W2MoS5Se, atomically thin sheet | GLLB-SC | calculated energy band gap 2.29 eV
In2GaAlS6 [P-6m2] | GW (G0W0@PBE) | calculated smallest direct gap 1.242 eV
VMoN2 [P6_3/mmc], +1.6% biaxial strain in the (0001) plane | DFT-PBEsol | volume 9.3 Å^3/atom
ordered NbS1.5Se0.5, atomically thin sheet | DFT-r2SCAN (remark: doubtful) | work function φ 6.01 eV
ScPbPBr2 [P-6m2], at 1.5 GPa | r²SCAN+rVV10 (remark: without LO-TO splitting) | maximum zone-center phonon frequency (no LO-TO splitting) 415 1/cm
RuCoAl2 [P4/mmm], P4/mmm order with 33% unlike pairs | rSCAN | near-Fermi-level density of states (DOS, window half-width ≈ 0.4 eV) 0.492 states/eV per atom
CdGeS2 [I4/mcm], +3.6% biaxial strain in the (001) plane | DFT-PBE | density of states at the Fermi level 0.368 states/eV per atom
MgCdCu2O4 [Pm], Pm order with 46% unlike pairs | WC | net spin moment 0.00 μB/atom
Y2Sc2GaN5 [C2/m] | SCAN | harmonic mean of the directional hole effective masses 0.503 mₑ
NaLaTi2O6 (sodium lanthanum titanate) [P4/mmm] | LDA (VWN) | calculated energy band gap 1.85 eV
ordered Hf0.5Zr0.5O2 [P4/nbm] | DFT-PBE | formation energy per atom -3.45 eV atom⁻¹
ordered In1.5Al0.5O3 [R3], +2.4% biaxial strain in the (10-10) plane | PBE0@PBE | calculated smallest direct gap 3.591 eV
RhCu [P-6m2] | DFT-PBE | density of states at the Fermi level 1.744 states/eV per atom | average band velocity magnitude at EF 2.312 10⁵ m/s | maximum site-projected spin moment 0.000 μB
CSi9 [I-4] | HSE06@PBE | calculated energy band gap 1.37 eV
Cs2CuAsF6 [P4/mmm] | SevenNet-0 (machine-learned potential) | K0 33 GPa
wurtzite aluminum nitride, +1.2% uniaxial strain along [0001] | TPSS | calculated energy band gap 4.29 eV [lab value: unstrained AlN (hexagonal, P63mc): band gap 6.28 eV (0 K)]
rhombohedral Sb [R-3m], -1% biaxial strain in the (0001) plane | SevenNet-0 (machine-learned potential) | volume 31.8 Å^3/atom [lab value: unstrained Sb (R-3m): volume 30.14 Å³/atom (diffraction)]
TaNbO5 [Pmc2_1], +1.5% biaxial strain in the (010) plane | DFT-r2SCAN | volume 17.7 Å^3/atom
ordered Mg0.25Zn0.75O [P3m1], -3.6% biaxial strain in the (11-20) plane | DFT-PBEsol | calculated smallest direct gap 1.001 eV [lab value: Mg0.25Zn0.75O (alloy, wurtzite, P63mc): band gap 3.8 eV (film, 300 K, optical absorption)]
ZrSi2N4 [R3m], +1.2% biaxial strain in the (0001) plane | GFN1-xTB (tight binding) (remark: doubtful: it relaxed to a cell whose proportions differ from the given one's by over 8%) | calculated energy band gap 1.19 eV
NbMoO5 [I4mm] | DFT (LDA) (remark: doubtful: it includes the strain energy of another functional's geometry) | formation energy per atom -2.47 eV atom⁻¹
K2Ge2Se5 [P2_1/m], +6.75% shear strain between [001] and [010] | PBE0 | calculated smallest direct gap 3.542 eV
CoFe [Pm-3m] | DFT (LDA) (remark: doubtful) | near-Fermi-level density of states (DOS, window half-width ≈ 0.2 eV) 3.289 states/eV per atom | average band velocity magnitude at EF 1.650 10⁵ m/s
ordered Ge0.75Si0.25 [P3m1] | DFT-PBEsol | lattice parameter a 3.965 Å | c lattice constant 13.01 Å | density 4.610 g/cc | ⟨dNN⟩ 2.425 Å | minimum first-shell distance around Ge 2.405 Å | longest center-to-vertex distance in the Ge coordination polyhedron 2.470 Å